First-principles data

compound & symmetry & measured & method & atomic volume [Å³ per atom] \\
\hline
cubic Lu10Mn12CuC18 & I-43m & - & r²SCAN & 12.1 \\
orthorhombic CaIr2B2 & Fddd & volume 14.59 Å³/atom (diffraction) & r²SCAN & 14.7 \\